First-principles data

DFT (r2SCAN) gives GaMn2VTi (I4mm, tetragonal) (remark: the magnetic order is undecided) a largest atomic magnetic moment of 3.27 μB, a μ_0M of 0.51 T and a spin polarization ratio at the Fermi energy (absolute value) of 45 %. DFT (r2SCAN) predicts that Ba4Fe3TiO12 (Im-3) has a largest atomic magnetic moment of 3.05 μB, a μ_0M of 0.56 T and a lowest energy among non-FM spin configurations, referenced to FM of 10.4 meV per magnetic atom. r²SCAN+U gives K2Mn3V2O11C (P63/m, hexagonal) (remark: the magnetic order is undecided) a largest atomic magnetic moment of 4.17 μB, a μ_0M of 0.00 T and a lowest energy among non-FM spin configurations, referenced to FM of -39 meV per magnetic atom. DFT (r2SCAN) predicts that Ag3F8 (P-1, triclinic) has a largest atomic magnetic moment of 0.53 μB, a μ_0M of 0.00 T and a lowest energy among non-FM spin configurations, referenced to FM of -3 meV per magnetic atom. DFT (r2SCAN) gives UGeO4 (I41/amd, tetragonal) a largest atomic magnetic moment of 1.67 μB, a μ_0M of 0.00 T and a lowest energy among non-FM spin configurations, referenced to FM of -6 meV per magnetic atom. DFT (r2SCAN) predicts that Co2Fe3Zr (Imm2, orthorhombic) has a largest atomic magnetic moment of 3.15 μB, a μ_0M of 1.56 T, a spin polarization ratio at the Fermi energy (absolute value) of 40 % and a lowest energy among non-FM spin configurations, referenced to FM of 190 meV per magnetic atom. r²SCAN+U predicts that RhCrK2F6 (Fm-3m, cubic) has a largest atomic magnetic moment of 2.50 μB, a μ_0M of 0.39 T and a lowest energy among non-FM spin configurations, referenced to FM of 27 meV per magnetic atom. r²SCAN+U+rVV10 gives OsFeCl8 (C2/c, monoclinic) a largest atomic magnetic moment of 4.04 μB, a μ_0M of 0.00 T and a lowest energy among non-FM spin configurations, referenced to FM of -25 meV per magnetic atom. DFT (r2SCAN) gives ReMnRa2O6 (P-3m1, trigonal) a largest atomic magnetic moment of 2.09 μB and a μ_0M of 0.00 T. DFT (PBE) gives antiperovskite SnFe3N a largest atomic magnetic moment of 1.64 μB, a μ_0M of 1.02 T, a spin polarization ratio at the Fermi energy (absolute value) of 60 % and a lowest energy among non-FM spin configurations, referenced to FM of 2 meV per magnetic atom. DFT (r2SCAN) gives BeMn2Ti2Si (C2/m, monoclinic) a largest atomic magnetic moment of 2.50 μB, a μ_0M of 0.40 T and a spin polarization ratio at the Fermi energy (absolute value) of 26 %. r²SCAN+rVV10 predicts that KTi2VO6 (P-1) has a largest atomic magnetic moment of 1.42 μB, a μ_0M of 0.00 T and a lowest energy among non-FM spin configurations, referenced to FM of -6 meV per magnetic atom. r²SCAN+rVV10 predicts that delafossite AgCrO2 (R-3m) has a largest atomic magnetic moment of 2.38 μB, a μ_0M of 0.00 T and a lowest energy among non-FM spin configurations, referenced to FM of -18 meV per magnetic atom. DFT (r2SCAN) gives AlVLiH6 (P-31c, trigonal) a largest atomic magnetic moment of 1.92 μB, a μ_0M of 0.00 T and a lowest energy among non-FM spin configurations, referenced to FM of -43 meV per magnetic atom. In the lab, MnO2 (rutile, P42/mnm) shows an ordered moment of 2.34 μB (for Mn, neutron scattering). r²SCANh predicts that MnO2 (I4/m, tetragonal) has a largest atomic magnetic moment of 2.54 μB, a μ_0M of 0.00 T and a lowest energy among non-FM spin configurations, referenced to FM of -30 meV per magnetic atom. DFT (r2SCAN) gives GaEuSi (P-6m2, hexagonal) a largest atomic magnetic moment of 6.80 μB, a μ_0M of 0.00 T, a spin polarization ratio at the Fermi energy (absolute value) of 0.0 % and a lowest energy among non-FM spin configurations, referenced to FM of -10 meV per magnetic atom.